Calculated properties

[revTPSS] SnGeTiSiO8 in I-4m2, at 10 GPa: mean electron mass = 0.46 electron masses
[r2SCAN+D3(BJ)] cubic cesium hexafluorosilicate (Cs₂SiF₆) in Fm3̄m (remark: without LO-TO splitting): top optical phonon = 721 cm⁻¹ [measured: highest zone-centre phonon = 723 cm⁻¹ (powder, infrared absorption in Nujol mull)]
[DFT-r2SCAN] tetragonal calcium fluoride (CaF₂) in P4₂/mnm: energy of formation = -4.17 eV per atom [measured: CaF2 (α, Fm-3m): formation enthalpy = -1220.2 kJ/mol (298 K)]
[DFT-PBEsol] MnCoNi6 in P4/mmm: density of states within about 0.2 eV of the Fermi level = 1.182 states/eV per atom, spin polarisation near the Fermi level = -60.88 %, largest spin moment on one atom = 3.220 μB
[DFT-PBE] Hf3Ti2N5 in C2/m, +0.75% biaxial strain in the (100) plane: density of states within about 0.2 eV of the Fermi level = 0.397 states/eV per atom, energy relative to the unstrained cell = 1.802 meV/atom, mean in-plane stress, positive in tension = 3.461 GPa
[MACE-MPA-0 (machine-learned potential)] MoRu2Al in Fm-3m: energy of formation = -0.30 eV per atom
[DFT-PBEsol] ScAl3O6 in Pm (remark: doubtful): hole mass (harmonic mean over directions) = 2.440 m_e
[r2SCANh] tetragonal Ba₃HfTi₂O₉ in P4mm, uniaxially strained by -2% along [001]: calculated band gap = 2.89 eV
[PET-MAD-S 1.6 (machine-learned potential)] Ti2VCN2 in P-3m1, +1.6% uniaxial strain along [0001]: volume = 9.5 Å³ per atom
[vdW-DF-cx] Pb₂SSe, two-dimensional structure, biaxial in-plane strain ε = +2% (remark: doubtful): hole mass (harmonic mean over directions) = 0.225 m_e
[DFT-PBE] tetragonal MgPbSn₂O₆ in P4/mmm (remark: doubtful: it includes the strain energy of another functional's geometry): energy of formation = -1.39 eV per atom
[rSCAN] tetragonal PbSiGe₂ in P4̄m2, +1% (001) biaxial strain: density of states within about 0.2 eV of the Fermi level = 0.049 states/eV per atom
[DFT-PBEsol] tetragonal tungsten triselenide (WSe₃) in P4/ncc: volume = 28.5 Å³ per atom
[DFT-PBE] orthorhombic SrCo₄C in Pnma: energy of formation = 0.14 eV per atom
[TPSS] orthorhombic FeCoB₂ in Pmc2₁: net moment = 0.28 μB per atom
[DFT-PBEsol] Si2CGe in P3m1, -0.5% biaxial strain in the (0001) plane: lattice constant a = 3.426 Å, lattice constant c = 17.69 Å, density = 3.900 g/cm³, mean distance to the nearest neighbour = 2.048 Å, shortest distance from Ge to its first shell of neighbours = 2.261 Å, longest distance from Ge to its first shell of neighbours = 2.383 Å
[DFT-PBEsol] monoclinic Sn₂Ge₃S₂Te₃ in Cm, uniaxially strained by -0.8% along [010]: volume = 25.0 Å³ per atom
[PBEsol+D3(BJ)] Ga3AlP3As in Cm (remark: doubtful): mean electron mass = 0.35 electron masses
[DFT-PBEsol] NbS in F-43m: volume = 20.1 Å³ per atom [measured: NbS (P-6m2): volume = 15.55 Å³/atom (diffraction)]
[MACE-MPA-0 (machine-learned potential)] orthorhombic Mn₂Fe₃ in Fmmm (remark: without LO-TO splitting): top optical phonon = 235 cm⁻¹
[DFT-r2SCAN] cubic Sr₂HfGeO₆ in Fm3̄m (remark: doubtful): hole mass (harmonic mean over directions) = 1.161 m_e
[DFT-PBE] tetragonal strontium hydride chloride (SrHCl) in P4/nmm: lowest optical phonon at the zone centre (negative if imaginary) = 96.18 cm⁻¹, mean electronic relative permittivity = 3.511, long-wavelength refractive index (mean over directions) = 1.874, birefringence (extraordinary less ordinary index) = -0.005
[DFT-PBEsol] HfZr3N4 in Cmmm: density of states within about 0.2 eV of the Fermi level = 0.320 states/eV per atom
[HSE03] antifluorite rubidium selenide: calculated smallest direct gap = 2.924 eV
[rev-vdW-DF2] rhombohedral nickel phosphorus triselenide (NiPSe₃) in R3, +0.75% (0001) biaxial strain: volume = 21.1 Å³ per atom
[PBE+D3(BJ)] hexagonal W₃MoS₈ in P6̄m2, -4.5% (0001) biaxial strain: strain normal to the (0001) plane = 1.575 %
[DFT-r2SCAN] monoclinic Ir₃Rh in C2/m: density of states within about 0.2 eV of the Fermi level = 0.922 states/eV per atom
[SevenNet-0 (machine-learned potential)] rhombohedral HfVO₄ in R3̄m (remark: without LO-TO splitting): top optical phonon = 606 cm⁻¹
[DFT-PBE] C54 titanium disilicide in Fddd, uniaxially strained by -2% along [001]: longest distance from Si to its first shell of neighbours = 2.805 Å, mean transverse strain = 0.309 %
[HSE06@PBE] InAlPAs in R3m: calculated smallest direct gap = 1.648 eV
[DFT-PBEsol] monoclinic SnSiO₄ in P2, uniaxially strained by +2% along [010]: hole mass (harmonic mean over directions) = 4.928 m_e, energy relative to the unstrained cell = 0.299 meV/atom, uniaxial stress, positive in tension = 0.644 GPa
[PET-OMat-S (machine-learned potential)] CoPt2Ni in P3m1, +1.5% biaxial strain in the (0001) plane: energy relative to the unstrained cell = 7.030 meV/atom, mean in-plane stress, positive in tension = 5.305 GPa